First-principles data

At the DFT (r2SCAN) level, NiSiS (Pca21) (on the lattice of PtSiS) shows a conduction-band effective mass of 0.24 m0.

According to DFT (r2SCAN), PdAuSi$_4$ (P4/mmm, tetragonal) has an electronic DOS in a window of about ±0.2 eV centered on the Fermi energy of 0.406 states/eV per atom.

According to DFT (PBEsol), Pd$_3$Ag$_2$ (P4/mmm, tetragonal) ((001) biaxial strain, ε = +2%) (remark: doubtful) has an electronic DOS in a window of about ±0.2 eV centered on the Fermi energy of 0.866 states/eV per atom and an E$_{strained}$ − E$_{unstrained}$ of 4.884 meV/atom.

At the PBEsol+SOC level, TlNiAlF$_6$ (P312, trigonal) ((0001) biaxial strain, ε = +3.6%) shows a net magnetic moment μ of 0.2 μ_B/atom.

Experimentally, Cs2MnCl4 (I4/mmm) has an ordered moment of 4.9 μB (α (low-temperature, K2NiF4 type), for Mn, 4.2 K, neutron diffraction). According to HISS, cesium tetrachloromanganate(II) (Cs$_2$MnCl$_4$) (I4/mmm, tetragonal) (remark: not the ground state) has an elastic stiffness coefficient c$_{33}$ of 35.91 GPa, an elastic stiffness coefficient c$_{44}$ of 5.40 GPa, a maximum atom-resolved spin moment of 4.663 Bohr magnetons, a Voigt-Reuss-Hill Poisson ratio ν$_{VRH}$ of 0.302, an aggregate compressional wave velocity V$_P$ of 3.069 km s⁻¹ and an isotropic aggregate V$_S$ of 1.633 km s⁻¹.

Experiment gives C10H24Cu2N4O8 (P-1) a volume of 8.57 Å³/atom (123 K, diffraction). According to rVV10, C10H24Cu2N4O8 (P-1) (remark: not the ground state) has an atomic volume of 8 A^3/atom.

At the SOGGA level, K2NaUI6 (Fm-3m) shows a net magnetic moment μ of 0.3 μ_B/atom.

According to HSE06+D3, AgTaI$_6$ (C2/m, monoclinic) has a calculated E$_g$^dir of 0.941 eV.

At the TASK level, Mg5SSe4 (Immm) (remark: doubtful) shows a conduction-band effective mass of 0.34 m0.

At the MACE-MPA-0 (machine-learned potential) level, V$_4$Pd$_4$AgAu$_3$ (C2, monoclinic) ((001) biaxial strain, ε = +1%) shows an E$_{strained}$ − E$_{unstrained}$ of 1.164 meV/atom and a mean in-plane stress σ$_∥$ (positive = tensile) of 1.174 GPa.

According to EAM (force field), Ni$_7$AuAl$_4$ (Pm, monoclinic) has an atomic volume of 13 A^3/atom.

According to vdW-DF3-opt1, C$_{11}$H$_{12}$FIN$_4$O$_3$ (P1, triclinic) has a conduction-band effective mass of 1.90 m0.

According to MACE-MPA-0 (machine-learned potential), Ag2GaO4 (I41/a) has a lowest Γ-point phonon frequency excluding acoustic modes (imaginary reported as negative) of -67.09 cm⁻¹.

At the MACE-MPA-0 (machine-learned potential) level, C15 ScAl2 (Fd-3m) (on the lattice of UAl2) (remark: without LO-TO splitting) shows a top zone-centre optical mode of 373 cm⁻¹.

At the DFT (r2SCAN) level, ScCrO$_4$ (Cmcm, orthorhombic) shows a net magnetic moment μ of 0.2 μ_B/atom.

At the hybrid DFT (HSE06) level, Ba$_2$HfO$_4$ (I4/mmm, tetragonal) shows a calculated E$_g$^dir of 5.064 eV, a Hill-averaged shear modulus G$_H$ of 63.04 GPa, an isotropic Young's modulus in the Voigt–Reuss–Hill (VRH) scheme of 160.7 GPa, an elastic stiffness coefficient c$_{11}$ of 239.8 GPa, an elastic stiffness coefficient c$_{12}$ of 57.66 GPa and an elastic stiffness coefficient c$_{13}$ of 69.56 GPa.

At the hybrid DFT (HSE06) level, EuCa$_6$ (R$\bar{3}$, rhombohedral) ((0001) biaxial strain, ε = +2.4%) shows a net magnetic moment μ of 1.2 μ_B/atom.

At the r2SCAN-L level, C$_{18}$H$_{10}$F$_2$N$_2$Se$_4$ (P$\bar{1}$, triclinic) shows an electronic DOS in a window of about ±0.4 eV centered on the Fermi energy of 0.096 states/eV per atom.

At the DFT (PBEsol) level, TaW$_4$MoC$_6$ (P3m1, trigonal) shows an atomic volume of 13 A^3/atom.

According to HSE12s, TaMnSe$_5$ (P2$_1$/m, monoclinic) (-0.75% strain applied along the [010] axis) (remark: not the ground state) has a calculated band-gap energy of 0.0 eV.

At the MS-PBEl level, ScNbMnFe (P42/mmc) (+1.5% biaxial strain in the (001) plane) (remark: doubtful: the cell isn't fully relaxed) shows an electronic DOS in a window of about ±0.2 eV centered on the Fermi energy of 0.878 states/eV per atom, a maximum atom-resolved spin moment of 0.004 Bohr magnetons, an E$_{strained}$ − E$_{unstrained}$ of 7.777 meV/atom and a mean in-plane stress σ$_∥$ (positive = tensile) of 5.686 GPa.

According to hybrid DFT (HSE06), B$_6$NP$_5$ (Pmm2, orthorhombic) ((001) biaxial strain, ε = -1.5%) has a largest B–ligand distance in the first coordination shell of 1.950 angstrom and a lattice strain perpendicular to the (001) planes of 0.669 %.

At the DFT (PBEsol) level, ordered In$_{0.5}$Al$_{0.5}$As (P3m1, trigonal) ((11$\bar{2}$0) biaxial strain, ε = -1%) shows an atomic volume of 25 A^3/atom.

At the DFT (r2SCAN) level, NbCr$_5$ (Cmmm, orthorhombic) (remark: doubtful: it includes the strain energy of another functional's geometry) shows a ΔH$_f$ of 0.3 eV/atom.

At the r2SCAN+D3(BJ) level, Ge$_2$H$_4$O$_2$SSe (Pc, monoclinic) (at p = 2 GPa) shows an atomic volume of 13 A^3/atom.

According to DFT (PBEsol), Rb$_2$AgNiF$_6$ (Fm$\bar{3}$m, cubic) has a ΔH$_f$ of -2.1 eV/atom.

According to DFT (r2SCAN), Hg$_2$Mn$_3$Se$_4$Te (Imm2, orthorhombic) has a maximum atom-resolved spin moment of 4.495 Bohr magnetons.

According to EV93, SnPt2S3Se3 (P3m1) (-0.8% biaxial strain in the (0001) plane) has a hole effective mass (harmonic mean over directions) of 0.717 m0.

According to SCAN, L12 AlCo$_3$ ((001) biaxial strain, ε = -1.5%) has an atomic volume of 11 A^3/atom.

According to PBEsol+D3, In$_4$Ga$_2$P$_5$As (P3m1, trigonal) (remark: doubtful: the gap is so narrow that the bands may be crossed or inverted) has a calculated E$_g$^dir of 0.114 eV.

According to MACE-MPA-0 (machine-learned potential), InB$_3$P$_2$Sb$_2$ (Cmm2, orthorhombic) (remark: doubtful: it relaxed to a cell whose proportions differ from the given one's by over 8%) has a ΔH$_f$ of 0.2 eV/atom.

At the r2SCAN+rVV10 level, fcc Ar (Fm-3m) (at 4 GPa) shows an atomic volume of 25 A^3/atom.